Calculations on Hf1 Si4 Ti2 Zr1 [Pm, No. 6] (biaxially strained by +2.25% in the (010) plane) with SevenNet-l3i5 (machine-learned potential) yield a volume of 16.8 Å³ per atom.
With PBE+D3(BJ), we obtain for I5 Pb2 Rb1 [I4/mcm, No. 140] a volume of 38.9 Å³ per atom.
Calculations on Al3 Ga4 P7 [R3m, No. 160] (biaxially strained by -1% in the (0001) plane) with PET-OMat-S (machine-learned potential) yield a volume of 20.6 Å³ per atom.
With SevenNet-0 (machine-learned potential), we obtain for O3 Sn1 Zn1 [R32, No. 155] (external pressure of 10 GPa) a volume of 11.2 Å³ per atom.
With PET-OMAD-S (machine-learned potential), we obtain for Pb2ScTaS6 [Pmna] a volume of 22.2 Å³ per atom.
Calculations on Co1 Cu1 Pt1 [P3m1, No. 156] (biaxially strained by +3% in the (0001) plane) with PET-OMat-S (machine-learned potential) yield a volume of 13.6 Å³ per atom.
With DFT (PBE), we obtain for C4 Si4 Sn1 V1 [Imm2, No. 44] a volume of 13.3 Å³ per atom.
With DFT (PBEsol), we obtain for Br4 Co1 Cr1 [Cmmm, No. 65] (external pressure of 2 GPa) a volume of 21.6 Å³ per atom.
Calculations on Au1 Cr1 Fe1 Pt1 [Pmm2, No. 25] with rSCAN yield a volume of 14.9 Å³ per atom.
Calculations on SrCd3Se4 [Pm-3m] with DFT (PBE) yield a volume of 25.8 Å³ per atom.
With rSCAN, we obtain for Si1 Zr1 [Cmmm, No. 65] (relaxed from a Pmm2 structure) a volume of 18.2 Å³ per atom. In the lab, Si1 Zr1 (Cmcm) shows a volume of 17.49 Å³/atom (diffraction).
Calculations on MgZnGeSb2 [P-6m2] with PET-MAD-S 1.6 (machine-learned potential) yield a volume of 26.5 Å³ per atom.